{"compound": "W2MoS9", "space_group": "Cmmm", "system": "at 2 GPa", "method": "GFN1-xTB (tight binding)", "volume per atom [Å³ per atom]": 26.8}
{"compound": "Fe₂Mo₂NbSc", "space_group": "Imm2, orthorhombic", "system": "ε_[010] = -1%, uniaxial", "method": "SevenNet-l3i5 (machine-learned potential)", "volume per atom [Å³ per atom]": 15.5}
{"compound": "CaF2", "space_group": "Fm-3m", "method": "DFT-PBEsol", "volume per atom [Å³ per atom]": 13.3, "experiment": "volume 13.59 Å³/atom (diffraction)"}
{"compound": "rutile MoO2", "space_group": "P42/mnm", "method": "DFT-PBEsol", "remark": "doubtful: the cells may be in different spin or electronic states, so their differences needn't come from the stated change", "volume per atom [Å³ per atom]": 11.2, "experiment": "volume 11.02 Å³/atom (diffraction)"}
{"compound": "GaBN2", "space_group": "Aem2", "method": "rev-vdW-DF2", "volume per atom [Å³ per atom]": 10.9}
{"compound": "CuAl", "space_group": "P2₁/m, monoclinic", "system": "ε_biax = -2% in the (010) plane", "method": "DFT-PBEsol", "volume per atom [Å³ per atom]": 13.2, "experiment": "unstrained CuAl (C2/m): volume 14.03 Å³/atom (diffraction)"}
{"compound": "SiSBr₂", "space_group": "C2/m, monoclinic", "method": "vdW-DF", "volume per atom [Å³ per atom]": 28.9}
{"compound": "HfSi₅N₈", "space_group": "I4̄, tetragonal", "method": "rev-vdW-DF2", "volume per atom [Å³ per atom]": 10.6}
{"compound": "SrCu2O3", "space_group": "Cmmm", "system": "-2.4% biaxial strain in the (010) plane", "method": "PET-MAD-S 1.6 (machine-learned potential)", "volume per atom [Å³ per atom]": 12.7}
{"compound": "Ti₃CaBa₂O₉", "space_group": "P4/mmm, tetragonal", "method": "MACE-MPA-0+D3(BJ) (machine-learned potential)", "volume per atom [Å³ per atom]": 12.4}
{"compound": "ErCo3B2", "space_group": "P6/mmm", "method": "DFT-PBEsol", "volume per atom [Å³ per atom]": 10.4, "experiment": "volume 10.94 Å³/atom (diffraction)"}
{"compound": "SnMgSi₂O₇", "space_group": "C2, monoclinic", "method": "DFT-PBE", "volume per atom [Å³ per atom]": 11.6}
{"compound": "PbFe₂", "space_group": "P6₃/mmc, hexagonal", "method": "PET-OMat-S (machine-learned potential)", "volume per atom [Å³ per atom]": 16.3}
{"compound": "Al₂Ga₂InAs₅", "space_group": "Imm2, orthorhombic", "method": "DFT-PBE", "volume per atom [Å³ per atom]": 24.7}
{"compound": "AlCu₂Ag", "space_group": "R3̄m, rhombohedral", "system": "at p = 4.5 GPa", "method": "DFT-r2SCAN", "volume per atom [Å³ per atom]": 13.2}
{"compound": "SrHfO2", "space_group": "R3m", "method": "MACE-MPA-0 (machine-learned potential)", "volume per atom [Å³ per atom]": 17.9}